In the lab, unstrained Ru (P63/mmc) shows a volume of 13.55 Å³/atom (diffraction). According to DFT-r2SCAN, face-centered cubic Ru (-1% isotropic strain within the (111) plane) has a volume of 13.4 Å³ per atom.